BiSb5Se9, two-dimensional (2D) nanosheet, uniaxially strained in-plane by +2.4%, normal to a shortest lattice vector by LAK => calculated band gap 0.85 eV
NiPd (space group R-3m) by r²SCAN => magnetic moment 0.56 μB per atom
rutile WO2 (space group P42/mnm) by PBEsol (remark: doubtful: it includes the strain energy of another functional's geometry) => formation energy -1.96 eV per atom; vs observed: WO2 (P21/c): formation enthalpy = -570 kJ/mol (298 K)
In2PAs (space group P3m1), -1.5% uniaxial strain parallel to [0001] by LDA => lowest optical phonon at the zone centre (negative if imaginary) 41.87 cm⁻¹
ZrTaC2 (space group P4/mmm) by PET-OMAD-S (machine-learned potential) => formation energy -0.85 eV per atom
Tl (space group P63/mmc) by PBEsol => elastic constant C13 29.25 GPa, elastic constant C33 65.51 GPa, elastic constant C44 9.95 GPa, Poisson's ratio (Hill average) 0.415, longitudinal speed of sound in a polycrystal 1.937 km/s, transverse speed of sound in a polycrystal 0.738 km/s; vs observed: C13 = 29.9 GPa (α-Tl, hcp), C33 = 54.9 GPa (hexagonal, single crystal, 298 K), C44 = 7.3 GPa (hexagonal, single crystal, 298 K, adiabatic), Poisson's ratio = 0.45 (α-Tl, hcp), longitudinal speed of sound = 1630 m/s (293 K), transverse speed of sound = 480 m/s
tetragonal SrTiO3 (space group I4/mcm) by PBE => volume 12.3 Å³ per atom; vs observed: volume = 11.84 Å³/atom (diffraction)
GeBiGa3Te7 (space group P3m1), (0001) biaxial strain, ε = +0.75% by r²SCAN+rVV10 => lattice constant a 4.130 Å, lattice constant c 23.45 Å, density 6.634 g/cm³, mean distance to the nearest neighbour 2.847 Å, shortest distance from Ga to its first shell of neighbours 2.726 Å, longest distance from Ga to its first shell of neighbours 3.064 Å
ZrNb2MoN4 (space group P2/m), on the lattice of TiNb2MoN4 by PBE => density of states within about 0.2 eV of the Fermi level 0.272 states/eV per atom
Ga5Al2P2As5 (space group R3m) by GFN1-xTB (tight binding) => elastic constant C44 27.73 GPa
W2Ag (space group Fmmm), +0.75% uniaxial strain parallel to [100] by SCAN => density of states within about 0.2 eV of the Fermi level 0.673 states/eV per atom, mean Fermi velocity 5.416 10⁵ m/s
CoCu5 (space group P4/mmm) by EAM (force field) => bulk modulus 133 GPa
Li2Nb4O11 (space group C2/m), at 9 GPa by PBE+D3(BJ) (remark: doubtful) => hole mass (harmonic mean over directions) 1.906 m_e
InGa3Sb4 (space group Pm), -4.5% strain along the [001] axis, no transverse cell relaxation by PET-MAD-S 1.6 (machine-learned potential) => energy relative to the unstrained cell 17.77 meV/atom, uniaxial stress, positive in tension -4.221 GPa
TaSiC2 (space group P3m1), at 6 gigapascals by PBEsol => density of states within about 0.4 eV of the Fermi level 0.303 states/eV per atom
Pb2SSe (space group P4/mmm) by PBE => density 7.639 g/cm³, mean distance to the nearest neighbour 3.055 Å, lattice constant a 4.324 Å, lattice constant c 6.109 Å, shortest distance from Pb to another atom 3.055 Å
Sc2AlGa3N6 (space group P2/m) by LDA => electron effective mass 0.24 electron masses
Y3ScMg4 (space group Im-3m) by PET-OMat-S (machine-learned potential) => formation energy -0.08 eV per atom
WS3 (space group P4/nmm), at 0.5 gigapascals by PBE+D3(BJ) => volume 27.8 Å³ per atom
BaHfSi3O9 (space group P-6c2), +1.6% equibiaxial strain in (0001), other strain components zero by HSE06@PBE => calculated smallest direct gap 6.476 eV
TaNbO5 (space group Pmm2), (001) biaxial strain, ε = +1% by SevenNet-l3i5+D3(BJ) (machine-learned potential) => volume 12.9 Å³ per atom
InGa3N4 (space group Cm), (100) biaxial strain, ε = +3% by PBE => energy relative to the unstrained cell 22.57 meV/atom, mean in-plane stress, positive in tension 8.835 GPa
Cs2LiInCl6 (space group P4/mmm) by MACE-MPA-0 (machine-learned potential) (remark: doubtful: it relaxed to a cell whose proportions differ from the given one's by over 8%) => shear modulus (Hill average) 7.17 GPa, Young's modulus (Hill average) 18.57 GPa, elastic constant C11 43.44 GPa, elastic constant C12 9.48 GPa, elastic constant C13 9.49 GPa, elastic constant C33 13.68 GPa
CsGeBrI2 (space group P4/mmm), constrained to the CsGeClI2 lattice by PBEsol => elastic constant C44 11.66 GPa, Poisson's ratio (Hill average) 0.271, longitudinal speed of sound in a polycrystal 3.129 km/s, transverse speed of sound in a polycrystal 1.754 km/s, elastic Debye temperature 175.5 K
HfTa4C5 (space group R-3m), +1% equibiaxial strain in (0001), other strain components zero by r²SCAN => calculated band gap 0.00 eV
alpha-Zr (space group P63/mmc), +2.25% shear strain between [0001] and [1-100] by PBE => lowest optical phonon at the zone centre (negative if imaginary) 76.36 cm⁻¹
MgZn3S4 (space group P3m1), (0001) biaxial strain, ε = +3% by HSEsol => calculated band gap 3.25 eV; vs observed: Zn0.75Mg0.25S (alloy, P63mc): band gap = 3.95 eV (film, 300 K, optical transmission)
YAg2Al3 (space group P6/mmm), constrained to the YNi2Al3 lattice by MS2 => density of states within about 0.4 eV of the Fermi level 0.353 states/eV per atom
Pb2FeTaO6 (space group P4/mmm) by PET-OMat-S (machine-learned potential) (remark: not the ground state; without LO-TO splitting) => highest zone-center phonon 703 cm⁻¹
Y2GaN3 (space group I4/mmm) by r²SCAN => bulk modulus 162 GPa
rutile TiO2 by GW (G0W0@LDA) => calculated band gap 3.19 eV; vs observed: band gap = 3.0 eV (rutile, bulk)
Sn2BiTaO6 (space group Pmm2) by rVV10 (remark: without LO-TO splitting) => highest zone-center phonon 812 cm⁻¹